compound; space group; system; theory; remark; result; expt.
CuPtCo2O4; No. 13; at a pressure of 2 GPa; MACE-MPA-0 (machine-learned potential); -; volume 10.5 Å³/atom; -
TiSn2Pt2Se10; No. 12; at a pressure of 1.5 GPa; r²SCAN+D3(BJ); -; density of states within about 0.4 eV of the Fermi level 0.156 states/eV per atom; -
TiSi2O6; No. 5; +3.6% shear, axes [001] and [010]; r²SCAN; -; "mean distance to the nearest neighbour 1.640 Å; shortest distance from Si to its first shell of neighbours 1.616 Å; longest distance from Si to its first shell of neighbours 1.625 Å"; -
AgAuSnO2; No. 15; lattice parameters set to AgAuPbO2 values; WC; -; computed band gap 0.93 eV; -
Lu2Co2O3Se2; I4/mmm; -; PBEsol+DMFT; not the ground state; "largest lasting moment of a d shell in the paramagnet 2.764 μB; largest instantaneous moment of a d shell 2.812 μB"; -
Fe2Pd2Ni5; No. 12; +3% equibiaxial strain in (010), other strain components zero; r²SCAN; -; net magnetic moment 1.18 μB/atom; -
AlIn3Se4; No. 8; P1-ordered, unlike-pair fraction 0%; r²SCAN+D3(BJ); -; volume 28.5 Å³/atom; -
InGaTe2; No. 156; -; HSEsol; -; computed band gap 0.87 eV; -
ilmenite-type MgGeO3; R-3; -1.5% uniaxial strain along [1-100]; AM05; -; computed band gap 4.07 eV; unstrained MgGeO3 (Pbca): optical gap 5.68 eV (polycrystal, 295 K, diffuse reflectance)
Rh4Sb4SeS3; No. 146; -; HSE06; -; computed band gap 1.45 eV; -
Mn3Au11; No. 12; -; SevenNet-l3i5 (machine-learned potential); -; bulk modulus 83 GPa; -
Zr2MnIr2RhAl2; No. 115; -; HSE06; -; lowest optical phonon at the zone centre (negative if imaginary) 119.5 cm⁻¹; -
Ti5In3; No. 65; -; r²SCAN; -; formation energy -0.18 eV/atom; -
Zr2C3; Cmcm; on the lattice of Zr2B3; PBEsol; -; computed band gap 0.00 eV; -
Zr4PtIn2Ga; No. 139; -; HSE03; -; density of states within about 0.4 eV of the Fermi level 0.597 states/eV per atom; -
NbMo2Ru3; No. 187; -; RPA@r²SCAN; -; formation energy 0.08 eV/atom; -
La2Pd2AlInGa4; No. 25; -; HSE06; -; computed band gap 0.00 eV; -
BiMoN3; No. 40; -; SCAN; -; computed smallest direct gap 1.353 eV; -
W2Pt2AlCu; No. 11; biaxial ε_∥ = -2%, (001) plane; PBEsol; -; volume 14.3 Å³/atom; -
VSiP; No. 129; -; SevenNet-l3i5 (machine-learned potential); without LO-TO splitting; highest zone-center phonon frequency 505 cm-1; -
Pt2In3; No. 164; -1% uniaxial strain parallel to [11-20]; r²SCAN; -; "lattice constant a 4.571 Å; lattice constant c 5.604 Å; density 12.12 g/cm³; mean distance to the nearest neighbour 2.739 Å; shortest distance from Pt to its first shell of neighbours 2.728 Å; longest distance from Pt to its first shell of neighbours 3.235 Å"; unstrained Pt2In3 (D5_13, P-3m1): a = 4.53, c = 5.51 Å
HfZr3Co4Fe4In4; No. 215; -; mBEEF; doubtful: the gap is so narrow that the bands may be inverted; hole mass (harmonic mean over directions) 0.223 m_e; -
HfZrSnSe6; No. 148; R-3-ordered, unlike-pair fraction 0%; MACE-MPA-0 (machine-learned potential); doubtful: it includes the strain energy of another functional's geometry; energy relative to the R3 order -25.03 meV/atom; -
marcasite FeS2; -; +2.4% uniaxial strain parallel to [010]; GW (G₀W₀@PBE); -; computed band gap 0.78 eV; -
La2Lu2In2O; I4/mmm; -; PBEsol; -; volume 25.4 Å³/atom; -
CN6O; Pnma; +2.25% biaxial strain in the (001) plane, other dimensions held; r²SCAN0; -; computed band gap 5.88 eV; -
InAl3N3Sb; No. 8; -; r²SCAN-L; doubtful: it includes the strain energy of another functional's geometry; formation energy -0.74 eV/atom; -
Rh4NiAg5; No. 156; -; r²SCAN; -; formation energy 0.17 eV/atom; -
Cu2RhBr6; No. 148; -; rVV10; -; "density of states within about 0.2 eV of the Fermi level 0.886 states/eV per atom; spin polarisation near the Fermi level -73.49 %; largest spin moment on one atom 0.270 μB"; -
Ag6Ge2O7; No. 4; +1% uniaxial strain parallel to [001]; PET-OMAD-S (machine-learned potential); -; "energy relative to the unstrained cell 0.067 meV/atom; uniaxial stress, positive in tension 0.194 GPa"; -
C52H32N6; No. 2; -; rVV10; doubtful; lattice constant a 8.270 Å; a = 8.654, b = 8.868, c = 14.316 Å (single crystal, 295 K, single-crystal X-ray diffraction, on the paper's own axes)
CaSnZn2O4; No. 44; -; rev-vdW-DF2; -; formation energy -1.66 eV/atom; -